NiTi2 in I4/mmm, tetragonal, (001) biaxial strain, ε = +1.2% / LDA / V/N: 13.8 Å³/atom; vs experiment: unstrained NiTi2 (Fd-3m): volume = 14.94 Å³/atom (diffraction)
L10 AuPd in P4/mmm / WC / density of states N(E) averaged over approximately EF ± 0.4 eV: 0.829 states/eV per atom
BiYNa2Se4 in P2/m, monoclinic / PBEsol / bulk modulus B: 39 GPa
L10 PtV, (001) biaxial strain, ε = -2% / r2SCAN / density of states N(E) averaged over approximately EF ± 0.2 eV: 0.608 states/eV per atom / ⟨vF⟩: 5.167 10⁵ m/s / elastic strain energy: 20.08 meV/atom / mean in-plane normal stress in the tension-positive convention: -11.88 GPa